Simulation summary

Task: estimate the DFT-HSE06 result for a (100) surface slab of TaCoNi2 intermetallic (about 7 Å thick, with Ru for the outermost Co).
Answer: calculated E_gap 0.00 eV

Q: What does DFT-r2SCAN give for a Ni dopant on a Pd site (Ni(Pd)) in PdAuAgIn intermetallic in I-4m2, tetragonal (1 in 8)?
A: The electronic density of states near the Fermi level (within about 0.4 eV) is 0.357 states/eV per atom.

Task: estimate the DFT-PBEsol result for a (001) film of RuInO4 (about 8 Å thick (on the ordered crystal's own axes), with S for the outermost O).
Answer: magnetic moment per atom 0.02 μ_B/atom

Q: What does DFT-r2SCAN give for D019 MoCo3?
A: The electronic density of states near the Fermi level (within about 0.4 eV) is 0.714 states/eV per atom, the spin polarisation near the Fermi level is 0.78 % and the maximum site-projected spin moment is 0.809 μB.

Task: estimate the PBEsol+D3(BJ) result for a neutral O vacancy (site 2 of 2) in BaZnO2 in Cmcm (32-atom cell).
Answer: calculated widest band gap in the vicinity of the Fermi level 1.824 eV and calculated E_gap (HOMO-LUMO) 1.824 eV

Q: What does WC give for Ni2AuCu intermetallic in P4mm, tetragonal?
A: The calculated E_gap is 0.00 eV.

Task: estimate the r²SCAN+SOC result for Ti4Ru5Al intermetallic in P4/mmm, tetragonal.
Answer: electronic density of states near the Fermi level (within about 0.4 eV) 0.277 states/eV per atom

Q: What does DFT-HSE06 give for neutral interstitial Ga (Ga(i)) in La5Pd2Ga intermetallic in Fmmm, orthorhombic (32-atom cell)?
A: The electronic density of states near the Fermi level (within about 0.4 eV) is 0.773 states/eV per atom.

Q: What does DFT-r2SCAN give for Ag substituting for Sr (6-fold site) in Sr3SiO5 in P4/ncc (1 in 12)?
A: The lattice constant a is 6.923 Å, the c is 10.81 Å, the avg. dopant–NN distance (6 neighbors) is 2.540 Å and the volume change per atom is -0.832 %.

Q: What does DFT-HSE06 give for the (11-20) surface of yttrium nitride (Y3N2) in R-3m, rhombohedral (6.9 Å film)?
A: The electronic density of states near the Fermi level (within about 0.2 eV) is 0.512 states/eV per atom.

Task: estimate the BLYP result for La5TlS4 in I4/m.
Answer: electronic density of states near the Fermi level (within about 0.4 eV) 0.538 states/eV per atom

Task: estimate the DFT-PBEsol result for an In dopant on a Ga site (In(Ga)) (site 5 of 5) in gallium aluminum antimonide (Ga5Al2Sb7) in Cm, monoclinic (1 in 15).
Answer: substitutional energy 0.17 eV

Q: What does r²SCAN0 give for In3PAs2 in Pm, monoclinic?
A: The calculated widest band gap in the vicinity of the Fermi level is 1.665 eV and the calculated E_gap (HOMO-LUMO) is 1.665 eV.
In the lab, In3PAs2 (alloy, F-43m) shows a band gap of 0.7 eV (0 K, transmission edge and photoluminescence).

Q: What does r²SCAN+SOC give for the (10-10) surface of GdAuSn intermetallic in P6_3mc, hexagonal (4.0 Å film)?
A: The electronic density of states near the Fermi level (within about 0.2 eV) is 0.721 states/eV per atom, the maximum site-projected spin moment is 6.929 μB and the largest magnitude of the atomic orbital moment μL is 0.006 μB.

Q: What does DFT-HSE06 give for a TeSe(001) slab in P2_12_12_1, orthorhombic (11.0 Å film)?
A: The calculated E_gap is 0.00 eV.
When bulk Se0.5Te0.5 (alloy, P3121) is measured, the optical gap is 0.75 eV (approximate, nominal composition, optical absorption).

Q: What does DFT-HSE06 give for a neutral missing Pb atom (v(Pb)) in Pb2HgS2I2 in C2/m, monoclinic (35-atom cell, from the pure elements) (remark: doubtful: it includes the strain energy of another functional's geometry)?
A: The ΔEf is 3.98 eV.